With HISS, we obtain for AlGa₃SbN₃ in Pm a DOS near EF (about ±0.2 eV) of 0.122 states/eV per atom. Calculations on SnSiGe2 in Fmm2 (+3% biaxial strain in the (010) plane) with SOGGA yield a DOS near EF (about ±0.2 eV) of 0.088 states/eV per atom, a strain energy of 13.01 meV atom⁻¹ and a mean in-plane stress σ∥ (positive = tensile) of 2.692 GPa. With r2SCAN+D4, we obtain for ordered Ga₀.₅Al₀.₅Sb in Pmm2 a cell volume per atom of 28.8 Å³ per atom. Calculations on Lu₂S in P6₃mc with r2SCAN+SOC yield an E_f of -1.39 eV atom⁻¹. Calculations on GaInCuKTe₄ in I4̄ with HSE06 (remark: doubtful: it relaxed to a cell whose proportions differ from the given one's by over 8%) yield a calculated smallest direct gap of 1.002 eV and a harmonic mean of the directional hole effective masses of 0.422 m_0. With HSE06, we obtain for Ga₂ZnAuLa in I4̄m2 a lowest optical-branch frequency at the BZ center (negative for an imaginary mode) of 44.65 1/cm. Calculations on CaCs₂ClI₃ in Immm with MACE-MPA-0 (machine-learned potential) yield an E_f of -1.90 eV atom⁻¹. Calculations on CuIr₂Y₃ in P4/mmm with r2SCAN+D3(BJ)-ATM yield a cell volume per atom of 20.1 Å³ per atom. Calculations on Fe₁₀VMn in C2/m with r2SCAN (remark: doubtful) yield a cell volume per atom of 12.0 Å³ per atom. With PBEsol, we obtain for zincblende copper(I) iodide (2 GPa) an incompressibility of 61 GPa. In the lab, CuI (F-43m) shows a bulk modulus of 36.6 GPa (powder, high-pressure neutron diffraction). With r2SCAN, we obtain for MgIrZn in Amm2 a lattice parameter along the a axis of 4.274 Å, a lattice parameter b of 3.066 Å, a length of lattice vector c of 13.37 Å, a volumetric mass density of 10.68 g/cm3 and a mean nearest-neighbor separation of 2.659 Å. With HSEsol, we obtain for Rh₃Ta₂Y in P4/mmm a DOS near EF (about ±0.2 eV) of 0.633 states/eV per atom. Calculations on chalcostibite copper antimony disulfide ((001) biaxial strain, ε = -1.5%) with HSE06 yield a calculated VBM–CBM gap of 1.69 eV. Experimentally, unstrained CuSbS2 (Pnma) has a band gap of 1.5 eV (approximate). With PET-OMat-S (machine-learned potential), we obtain for LaPdP in I41md (remark: without LO-TO splitting) an ω_max(Γ) of 290 1/cm. With PBEsol, we obtain for BaLaCuS2Te in Cmcm a cell volume per atom of 28.6 Å³ per atom. Calculations on LN-type zinc metatitanate ((0001) biaxial strain, ε = -1.5%) with rigid-ion Morse (force field) yield a cell volume per atom of 9.9 Å³ per atom. With GFN1-xTB (tight binding), we obtain for ordered In₀.₅Ga₀.₂₅Al₀.₂₅P in P3m1 (8 GPa) a cell volume per atom of 21.9 Å³ per atom. Calculations on ordered Cd₀.₅Zn₀.₅O in I4₁/amd (lattice fixed to that of MgZnO₂) with LDA yield a calculated smallest direct gap of 2.642 eV. Calculations on ZnMg₂S₂Te in Cmc2₁ with PBEsol yield an E_f of -1.03 eV atom⁻¹. Calculations on ordered ZrTe₀.₇₅Se₀.₂₅ in I4mm with r2SCAN yield a volumetric mass density of 6.740 g/cm3, a mean nearest-neighbor separation of 2.864 Å, a lattice parameter along the a axis of 5.301 Å, a length of lattice vector c of 14.49 Å, a mean interatomic distance between selenium and its 6 nearest neighbouring atoms of 2.963 Å and a mean interatomic distance between tellurium and its 6 nearest neighbouring atoms of 3.099 Å. With rVV10, we obtain for SiBiTe₃ in P3̄1m a C13 of 13.71 GPa, a C33 of 29.19 GPa, a C44 of 9.56 GPa and a Poisson's ratio (Hill) of 0.290. With DD-RSH-CAM, we obtain for BeCdSSe in P3m1 a calculated VBM–CBM gap of 3.24 eV. With r2SCAN+rVV10, we obtain for ZnNi₂Pt in I4̄m2 (remark: doubtful: it includes the strain energy of another functional's geometry) an E_f of -0.26 eV atom⁻¹. With HSE06, we obtain for cubic magnesium hexafluorozirconate a volumetric mass density of 2.993 g/cm3, a mean nearest-neighbor separation of 1.987 Å, a lattice parameter along the a axis of 7.987 Å and an average nearest-neighbor distance at the 6-coordinate Zr site of 2.010 Å. Calculations on Au₂Ge₂BiSb in Pm (+0.5% [001] uniaxial strain) with PBEsol yield a cell volume per atom of 22.3 Å³ per atom. Calculations on Cu₄PtNb in F4̄3m ((110) biaxial strain, ε = +1.6%) with LDA (VWN) yield a calculated VBM–CBM gap of 0.00 eV. Calculations on Pb4AsI5 in C2/m with HSE06 yield a lattice parameter along the a axis of 20.18 Å, a lattice parameter b of 4.542 Å, a length of lattice vector c of 9.135 Å, a volumetric mass density of 6.267 g/cm3, a mean nearest-neighbor separation of 3.132 Å and an interaxial angle β in the conventional cell of 103.1 degrees. With PBEsol, we obtain for VNbC2 in P-6m2 a DOS near EF (about ±0.2 eV) of 0.584 states/eV per atom, an average Fermi velocity of 4.438 10⁵ m/s, a Drude plasma energy ħω_p averaged over directions of 5.407 eV, an ab-plane unscreened plasma frequency of 4.668 eV, an intraband plasma frequency ωp (E ∥ c) of 6.643 eV and a bulk resistivity × MFP, directional mean of 8.235 10⁻¹⁶ Ω m². Calculations on Mn₂C in Pnnm with HSE06 (remark: doubtful) yield a calculated VBM–CBM gap of 0.00 eV. With HSE06, we obtain for Sn₃Ag₂ in P3̄m1 (lattice fixed to that of Ag₂In₃) a lowest optical-branch frequency at the BZ center (negative for an imaginary mode) of 39.64 1/cm. Calculations on GaSiO₃ in P3̄1m with PBEsol+D3(BJ) yield a me* of 0.38 m_0. With PBEsol, we obtain for GaZn₂AgBa in Imm2 (2 GPa) (remark: without LO-TO splitting) an ω_max(Γ) of 188 1/cm.